Simulation summary

| Compound | Symmetry | Case | Functional | Remark | Result | measured |
|---|---|---|---|---|---|---|
| nickel (Ni) | Fm-3m | - | DFT-PBE | - | cell volume per atom 11 A^3/atom | volume 10.94 Å³/atom (293 K, diffraction) |
| zinc-blende SiGe | F-43m | (110) surface, 3.9 Å film, hydrogen-capped | rSCAN | - | ionization potential 5.2 eV | - |
| 6H-zinc sulfide | - | Cl atom occupying a S lattice site (site 2 of 3), with 16.7% chlorine | PBE0 | doubtful | net magnetic moment of the simulation cell (spin only) 0.125 μ_B; maximum local spin moment 0.048 μ_B | - |
| θ-alumina | C2/m | (100)-oriented surface, slab thickness = 5.8 Å | DFT-PBE | - | ⟨dNN⟩ 1.796 Å; slab thickness between the outermost nuclei 3.922 Å; shortest interatomic distance 1.777 Å | - |
| Sr2CaTa3O9 | P4/mmm | neutral O vacancy (site 1 of 4), 30-atom cell, from the pure elements | MACE-MPA-0 (machine-learned potential) | - | formation energy 5.2 eV | - |
| Hf3N5Ti2 | C2/m | O atom occupying a N lattice site (site 1 of 3), on 1 of 15 sublattice sites | DFT-r2SCAN | doubtful: it includes the strain energy of another functional's geometry | substitution energy -1.3 eV | - |
| CuPt-ordered AsIn2P | R3m | (11-20)-oriented surface, slab thickness = 6.3 Å | DFT-r2SCAN | - | CBM depth below vacuum 4.4 eV | - |
| Ge2Sb2Se2Te3 | Cm | - | DFT-PBEsol | doubtful: it includes the strain energy of another functional's geometry | formation enthalpy -0.1 eV atom⁻¹ | - |
| δ′-niobium nitride | - | O atom occupying a N lattice site, on 1 of 18 sublattice sites | DFT-PBE | - | substitution energy -0.8 eV | - |
| Al2AsSb | R3m | (11-20)-oriented surface, slab thickness = 10.5 Å | WC | doubtful: it includes the strain energy of another functional's geometry | surface energy 0.6 J/m² | - |
| FeTi2S4 | C2/m | - | DFT-PBEsol | - | formation enthalpy -1.3 eV atom⁻¹ | - |
| O4TiW | Pmma | (100)-oriented surface, slab thickness = 5.9 Å | DFT-PBEsol | - | surface energy 1.1 J/m² | - |
| tetragonal perovskite barium titanate | - | neutral vacant Ba site, 30-atom simulation cell | DFT-PBE | doubtful: the moment doesn't fit the electron count, so bands are partly filled on this k-mesh | net magnetic moment of the simulation cell (spin only) 0.541 μ_B; maximum local spin moment 0.053 μ_B | - |
| Se4TaW | Cm | isolated sheet, 2L | PBE+D3(BJ) | - | density of states within about 0.2 eV of the Fermi energy 0.559 states/eV per atom | - |
| molybdenum trisulfide (MoS3) | Imma | neutral vacant Mo site, 32-atom simulation cell | DFT-PBE | - | density of states within about 0.4 eV of the Fermi energy 0.576 states/eV per atom | - |
| galena (lead sulfide) | - | - | HSEsol | - | calculated largest eigenvalue gap in the neighborhood of the Fermi level 0.846 eV; calculated ε(lowest unoccupied) − ε(highest occupied) 0.846 eV | band gap 0.41 eV (cubic, 298 K) |
| Ge3Pt4SiTi4 | Amm2 | Sc atom occupying a Ti lattice site (site 2 of 3), on 1 of 8 sublattice sites | optB88-vdW | doubtful: it includes the strain energy of another functional's geometry | substitution energy -0.2 eV | - |
| lithium iron arsenide (LiFeAs) | P4/nmm | Ga atom occupying a Li lattice site, with 25% gallium | DFT-PBEsol | - | density of states within about 0.4 eV of the Fermi energy 0.619 states/eV per atom; net magnetic moment of the simulation cell (spin only) 0.001 μ_B; maximum local spin moment 0.000 μ_B; near-EF spin polarization -2.28 % | - |
| PtS2Se4Sn2 | Cm | isolated sheet, layer count 1 | PBE+D3(BJ) | - | ionization potential 5.7 eV | - |
| chalcopyrite silver gallium telluride | - | Al atom occupying a Ga lattice site, on 1 of 8 sublattice sites | HSE06@PBE | - | calculated largest eigenvalue gap in the neighborhood of the Fermi level 1.160 eV; calculated ε(lowest unoccupied) − ε(highest occupied) 1.160 eV | undoped AgGaTe2 (chalcopyrite, I-42d): band gap 1.31 eV (300 K, direct) |
| GeLi3Pt3Zn | Pmm2 | - | DFT-PBE | - | density of states within about 0.4 eV of the Fermi energy 0.382 states/eV per atom | - |
| HfZr2Se6 | - | sheet | r²SCAN+rVV10 | - | ionization potential 5.8 eV | - |
| InGa3PSb3 | Cm | - | DFT-PBE | doubtful: it includes the strain energy of another functional's geometry | formation enthalpy -0.1 eV atom⁻¹ | - |
| CNTaTi | R3m | (11-20)-oriented surface, slab thickness = 9.2 Å | DFT-PBEsol | - | work function Φ 3.7 eV | - |